Calculated properties

ordered W0.75Mo0.25S2 [P-6m2], uniaxial strain ε = +1.2% along [0001] by B3LYP => theoretical minimum vertical band gap 2.511 eV; vs measured: W0.75Mo0.25S2 (alloy, P63/mmc): band gap = 2.27 eV (1 layer, 300 K, scanning tunnelling spectroscopy)
YPS4 [I-4] by DFT (LDA) => harmonic average of the effective mass of holes over crystal directions 0.506 m_e
cubic gallium antimonide by DFT-PBE => bulk modulus B 46 GPa; vs measured: bulk modulus = 57 GPa (zincblende)
nickel monosilicide [Pmmn], uniaxial strain ε = -4.5% along [001] by DFT-PBEsol => cell volume per atom 11.1 A^3/atom; vs measured: unstrained NiSi (Pnma): volume = 12.09 Å³/atom (diffraction)
MgInAlO4 [Imma] by DFT-PBEsol => harmonic average of the effective mass of holes over crystal directions 1.409 m_e
B1 strontium telluride, (001) in-plane biaxial strain of +1.6%, no out-of-plane cell relaxation by GW (G₀W₀@PBE) => theoretical minimum vertical band gap 3.553 eV; vs measured: unstrained SrTe (Fm-3m): smallest direct gap = 3.6 eV (optical spectroscopy)
BCCo4 [I422], magnetic ordering: ferromagnetic by DFT-PBEsol => density of states within about 0.2 eV of the Fermi energy 1.066 states/eV per atom, spin polarization near EF -52.28 %, highest spin moment of any atom 0.968 μB
FeHfLa2S6 [Fm-3m] by SevenNet-0 (machine-learned potential) => E_f -1.41 eV per atom
CdS3Sn [R32], applied [0001]–[11-20] shear of +1.5% by DFT-PBEsol (remark: doubtful: the k-mesh, or the interpolation on it, may be too coarse) => density of states within about 0.2 eV of the Fermi energy 0.017 states/eV per atom
InGa2Sb3 [P63mc] by PBEsol+D3(BJ) (remark: doubtful: it includes the strain energy of another functional's geometry) => E_f 0.01 eV per atom
ordered InP0.25As0.75 [Pc] by DFT (r2SCAN) (remark: doubtful: it includes the strain energy of another functional's geometry) => energy relative to the ordered Pmm2 structure 0.040 meV atom⁻¹
rubidium bromide [Fm-3m], at the lattice parameters of KBr by hybrid DFT (HSE06) => theoretical minimum vertical band gap 5.700 eV; vs measured: unstrained RbBr (rocksalt, Fm-3m): band gap = 7.4 eV
delta-Al3Ni2, uniaxial strain ε = -0.8% along [0001] by DFT-PBE => density of states within about 0.2 eV of the Fermi energy 0.269 states/eV per atom, E_strained − E_unstrained 0.778 meV atom⁻¹, applied uniaxial stress (σ > 0 for tension) -2.287 GPa
B2 InPd by DFT (r2SCAN) (remark: without LO-TO splitting) => highest optical phonon frequency at Γ 141 cm-1
Co3Mo [Pm-3m], at the lattice parameters of NbCo3 by DFT-PBEsol => bulk modulus B 242 GPa
NiAs-type PtSn [P63/mmc], uniaxial strain ε = -2% along [11-20] by DFT-PBEsol (remark: without LO-TO splitting) => highest optical phonon frequency at Γ 190 cm-1
B2CoNi [P21/m], uniaxial strain ε = -2.4% along [001] by DFT-PBEsol => lattice constant a 3.898 angstrom, lattice parameter b 3.015 angstrom, lattice parameter c 5.478 angstrom, mass density 7.573 g/cm³, average nearest-neighbor distance 1.938 angstrom, minimum distance from Ni to its nearest neighbors 2.069 angstrom
L12 Ag3Au by revPBE+D3(BJ) (remark: doubtful: it includes the strain energy of another functional's geometry) => E_f -0.05 eV per atom
GaO3Sc [R-3c] by MACE-MPA-0 (machine-learned potential) (remark: without LO-TO splitting) => highest optical phonon frequency at Γ 627 cm-1
AsB2N [P-4m2], +1% (110) biaxial strain by DFT-PBEsol => theoretical band gap 0.00 eV
Ba2O6SnTi [Fm-3m], at 6 GPa by PBE0 => theoretical minimum vertical band gap 5.549 eV
Cs2ClBr [P4/mmm] by MACE-MPA-0 (machine-learned potential) => GH 6.30 GPa, Hill-averaged Young's modulus 16.47 GPa, elastic stiffness coefficient c11 31.53 GPa, elastic stiffness coefficient c12 5.20 GPa, elastic stiffness coefficient c13 5.51 GPa, elastic stiffness coefficient c33 31.93 GPa
ClCsO3 [Pmn21], (100) in-plane biaxial strain of +4.5%, no out-of-plane cell relaxation by DFT-PBE => effective mass of electrons 1.74 m_e
C2CrMo [P63/mmc], -1% (0001) biaxial strain by PET-OMat-S (machine-learned potential) => E_strained − E_unstrained 3.817 meV atom⁻¹, ⟨σ∥⟩ (tension positive) -6.541 GPa
BiSb3Te6, two-dimensional crystal by DFT-PBE => lattice constant a 4.339 angstrom, lattice parameter b 7.529 angstrom, average nearest-neighbor distance 3.045 angstrom, thickness d from the bottommost to the topmost atom 7.475 angstrom
GeSc2Te4, two-dimensional crystal by hybrid DFT (HSE06) => ionisation energy 5.53 eV
gallium(III) sulfide [R-3c] by PBE0@PBE => theoretical band gap 2.20 eV; vs measured: Ga2S3 (Cc): band gap = 3.4 eV
SnZr2S6, sheet by WC => theoretical band gap 0.64 eV
ordered MnGa0.5Al0.5Ge [P4mm], -1.6% (110) biaxial strain by DFT-PBEsol => lattice constant a 3.870 angstrom, lattice parameter c 5.700 angstrom, mass density 6.847 g/cm³, average nearest-neighbor distance 2.478 angstrom, minimum distance from Ge to its nearest neighbors 2.468 angstrom, largest Ge–ligand distance in the first coordination shell 2.777 angstrom
Mg2Ni2Sn [P4/mbm] by SevenNet-0 (machine-learned potential) => elastic stiffness coefficient c44 36.66 GPa, Poisson's ratio (Voigt–Reuss–Hill average) 0.389, polycrystalline longitudinal elastic wave velocity vl 4.522 km/s, aggregate shear-wave velocity VS 1.931 km/s, Debye temperature from elastic constants 254.9 K
CuInO2 [P3m1], -2.25% biaxial strain in the (0001) plane by DFT-PBE => strain perpendicular to the (0001) plane 2.541 %
Ga2Al2SnO8 [C2/m], +2% biaxial strain in the (100) plane by DFT (r2SCAN) => largest Ga–ligand distance in the first coordination shell 2.099 angstrom, strain perpendicular to the (100) plane -2.262 %